Simulation summary

TaVP in Pnma, #62
functional: DFT-PBE
average volume per atom: 14.0 Å³/atom

GeSnO2 in P4/nmm, #129
functional: DFT-HSE06
calculated bandgap energy: 0.93 eV

wurtzite silicon carbide, +0.75% (0001) biaxial strain
functional: DFT-PBE
average volume per atom: 10.6 Å³/atom
observed: unstrained SiC (P63mc): volume 10.34 Å³/atom (diffraction)

WCrO6 in P4/mmm, #123, under 3 GPa pressure
functional: DFT-PBE
electronic DOS in a window of about ±0.2 eV centered on the Fermi energy: 0.405 states/eV per atom

silicon clathrate VIII, [001] axis strained by +3.6%, remaining dimensions unchanged
functional: Stillinger-Weber (force field)
strain energy: 12.87 meV atom⁻¹
σ_uniaxial (tensile > 0): 4.908 GPa

Bi2SbTe3 in P3m1, #156, -1% (0001) biaxial strain
functional: PET-OMAD-S+D3(BJ) (machine-learned potential)
strain energy: 0.748 meV atom⁻¹
⟨σ∥⟩ (tension positive): -0.399 GPa

W4Mo3 in C2/m, +0.75% uniaxial strain along [001]
functional: DFT-PBEsol
length of lattice vector a: 9.424 angstrom
b-axis lattice constant: 4.434 angstrom
lattice parameter c: 5.258 angstrom
ρ: 15.55 g/cc
average nearest-neighbor distance ⟨dNN⟩: 2.721 angstrom
minimum first-shell distance around W: 2.720 angstrom

AuAgTe4 in P2/c, #13, -1.5% (100) biaxial strain
functional: PET-MAD-S 1.6 (machine-learned potential)
average volume per atom: 28.7 Å³/atom
observed: unstrained AuAgTe4 (P2/c): volume 27.81 Å³/atom (diffraction)

YNbO4 in Cmmm
functional: vdW-DF-C09
remark: doubtful: it includes the strain energy of another functional's geometry
E_f: -3.26 eV per atom

FeCoNi in P3m1
functional: MACE-MPA-0 (machine-learned potential)
E_f: 0.03 eV per atom

TaNbP2 in Imm2
functional: LAK
average volume per atom: 16.2 Å³/atom

WMo3N4 in C2/m, #12, -2.4% (100) biaxial strain
functional: PET-MAD-S 1.6 (machine-learned potential)
strain energy: 20.11 meV atom⁻¹
⟨σ∥⟩ (tension positive): -14.24 GPa

Zn2SeTe in R3m, #160
functional: Stillinger-Weber (force field)
total-energy difference E − E_P-4m2: 7.89 meV atom⁻¹

CdPbS2 in P3m1
functional: DFT-PBE
remark: without LO-TO splitting
highest Γ-point phonon frequency: 264 1/cm

GeSSe, sheet
functional: DFT-r2SCAN
valence band maximum below the vacuum level: 5.92 eV

Au2PdSn3 in R-3c, #167
functional: DFT-PBEsol
electronic DOS in a window of about ±0.4 eV centered on the Fermi energy: 0.342 states/eV per atom